Calculated properties

rev-vdW-DF2 run on rock-salt ZrC [Fm-3m, cubic], -1% axial strain in the [111] direction finished: volume = 12.8 Å³ per atom; vs experiment: unstrained ZrC (Fm-3m): volume 12.98 Å³/atom (298 K, diffraction)